Simulation summary

## MgY2Rh4P3 (C222, No. 21), Lu substitutional on Y, 1/6 substitution
rev-vdW-DF2 results
DOS near E_F (about ±0.4 eV): 0.440 states/eV per atom

## Al2AsSb (Amm2)
hybrid DFT (HSE06) results
DOS near E_F (about ±0.4 eV): 0.288 states/eV per atom

## corundum-type In2O3 (R-3c, No. 167), Sr substitutional on In, 1/16 substitution
hybrid DFT (HSE06) results
calculated widest band gap in the vicinity of the Fermi level: 2.292 eV
calculated electronic gap between occupied and empty levels: 0.000 eV
total spin magnetic moment of the cell: 1 μ_B
largest local spin magnetic moment μ_spin: 0.146 μ_B
lab value: undoped In2O3 (corundum type, R-3c): band gap 3.0 eV (approximate)

## Ta5Co (Cmmm), (100) surface, 9.1 Å film
hybrid DFT (HSE06) results
DOS near E_F (about ±0.2 eV): 0.639 states/eV per atom

## LaSiO3F (P-62m, No. 189)
SevenNet-l3i5 (machine-learned potential) results
V/N: 14.1 Å3/atom
lab value: LaSiO3F (P-62c): volume 13.15 Å³/atom (diffraction)

## VS2 (Cmce, No. 64), nanosheet, layer count 1
mBEEF results
valence band maximum below the vacuum level: 6.55 eV

## InGa4BP6 (Cm, No. 8)
DFT (r2SCAN) results
ΔH_f: -0.32 eV atom⁻¹

## Ba2CaLaTe4 (P2/m)
r2SCAN+SOC results
V/N: 38.1 Å3/atom

## CdZnSi2As4 (I-4, No. 82)
DFT (PBEsol) results
V/N: 22.5 Å3/atom

## Y5AsSb4 (I4/mmm, No. 139)
DFT (r2SCAN) results
V/N: 28.9 Å3/atom

## LaY2Pd9 (P4/mmm)
DFT (r2SCAN) results
unit-cell edge length a: 4.136 Å
cell parameter along the c axis: 12.36 Å

## Hg2SiS4 (I-4), neutral Si vacancy, 35-atom cell, from the pure elements
N12 results
remark: doubtful: it includes the strain energy of another functional's geometry
ΔE_f: 4.17 eV

## BaFeRhAs2 (I-4m2, No. 119), neutral Rh on the As site, 25-site supercell
MS-B86bl results
remark: doubtful: the cells may be in different spin or electronic states, so their differences needn't come from the stated change
DOS near E_F (about ±0.4 eV): 0.684 states/eV per atom
total spin magnetic moment of the cell: 10.92 μ_B

## cubic TaC, In substitutional on Ta, 1/27 substitution
PET-OMat-S (machine-learned potential) results
substitution energy: 5.14 eV

## (11-20) AlB3N4 surface (R3m, No. 160), 6.7 Å thin film
hybrid DFT (HSE06) results
calculated direct band gap: 3.503 eV

## VNi5In (P4/mmm, No. 123), neutral Ni vacancy defect (12-fold site), 28-site supercell
HISS results
DOS near E_F (about ±0.4 eV): 0.372 states/eV per atom